Ag₄SF₂ (I4/mmm) by HSE06+D3 -> calculated band gap 2.09 eV
VNi3Si2 (P-6m2) by PBEsol+DMFT -> calculated band gap 0.00 eV
ordered CsPbI₀.₇₅Cl₂.₂₅ (Pm), +2% biaxial strain in the (100) plane by r²SCAN -> calculated band gap 2.96 eV
ordered PtS₁.₆Se₀.₄ (P-3m1), +3% uniaxial strain along [1-100], other dimensions held by HSE06+D3 -> calculated band gap 1.02 eV
LaRhGa₄Si₂ (P4/mmm) by HSE06 -> calculated band gap 0.00 eV
Al₃Ga₃S₆TeSe₂ (Cm), +3% biaxial strain in the (001) plane, other dimensions held by r²SCANh -> calculated band gap 1.53 eV
Ti₂Co₃Ge (P6₃/mmc) by AM05 -> calculated band gap 0.00 eV
Sn₂NbS₆, sheet by PBEsol -> calculated band gap 0.00 eV
Cs₂MnF₅ (P4/mmm) by rSCAN (remark: not the ground state) -> calculated band gap 0.80 eV
Ta₂RuC (P6₃/mmc), at 15 GPa by HSE06 -> calculated band gap 0.00 eV
Ge₂H₈NO₂P (P2₁/c) by HISS -> calculated band gap 4.94 eV
ordered TiSi₀.₅Ge₀.₅O₄ (Pmma) by LDA+U -> calculated band gap 1.45 eV
GeSe (P6₃/mmc), at 2 GPa by HSE06 -> calculated band gap 0.00 eV [experiment: GeSe (Pnma) at ambient pressure: band gap 1.08 eV (powder, optical reflectance)]
Ir2Rh4Al3Ga3 (Pmmm), +2.4% uniaxial strain along [100], other dimensions held by v2-sregTM -> calculated band gap 0.00 eV
CsNa₂SbSe₄ (I-42m) by RS-DDH -> calculated band gap 3.01 eV
ScSbSe3 (P21/m), +1.6% biaxial strain in the (001) plane by HSE06+D3 -> calculated band gap 1.18 eV